a two-layer Ta2PdSe6 slab was studied in r2SCAN+rVV10, where its normal stiffness equals 60.2 GPa/nm, its shear stiffness equals 21.9 GPa/nm and its gap between the layers' outermost nuclei equals 2.39 Å. Within r2SCAN+rVV10, a TiAl3 (001)/SrO (100) junction, lattice match 2 is found to have a shortest distance across of 2.12 Å and an interface dipole of 4.11 eV. a GaP (110)/MgV2O6 (001) junction was studied in r2SCAN+rVV10, where its work of separation equals 0.586 J/m², its shortest distance across equals 1.95 Å and its interface dipole equals 0.122 eV. a Ca (100)/Bi2TeO5 (100) junction was studied in r2SCAN+rVV10 (remark: this method failed a lab check: work of separation), where its work of separation equals 4.73 J/m². α-ditantalum carbide in P-3m1 was studied in r2SCAN meta-GGA, where its volume equals 13.8 Å³ per atom. In the lab, it shows a volume of 13.77 Å³/atom (293 K, diffraction). Within r2SCAN+rVV10, a SrHfO3 (001)/AgI (110) junction is found to have a work of separation of 0.441 J/m², a shortest distance across of 2.17 Å and an interface dipole of -0.489 eV. P63/mmc Zr2InN(0001) on R3m RbIO3(11-20) was studied in r2SCAN+rVV10 (remark: this method failed a lab check: work of separation), where its work of separation equals 0.966 J/m². Within r2SCAN+rVV10, Pbcn Mo2C(101) on Pnma PtSi(100) is found to have a work of separation of 4.00 J/m², a shortest distance across of 1.99 Å and a contact potential of -1.05 eV. a cubic C (100)/ferroelectric orthorhombic ZrO2 (110) junction, lattice match 3 was studied in r2SCAN+rVV10, where its work of separation equals 2.32 J/m², its shortest distance across equals 1.39 Å and its interface dipole equals 2.61 eV. Within r2SCAN+rVV10 with HSE06 band edges, the 2D heterostructure SrFI/HfSSe (remark: this method failed a lab check: barrier for holes) is found to have a hole barrier from the lower sheet into the upper of 1.02 eV. In0.0625Al0.9375N/Al0.75Ga0.25N on AlN(0001) was studied in HSE06+SOC, where its electron barrier from the first layer into the second equals -0.000932 eV, its computed first layer's gap equals 4.97 eV and its computed second layer's gap equals 5.04 eV. a Pd (110)/YScO3 (100) junction was studied in r2SCAN+rVV10 (remark: this method failed a lab check: work of separation), where its work of separation equals 1.70 J/m².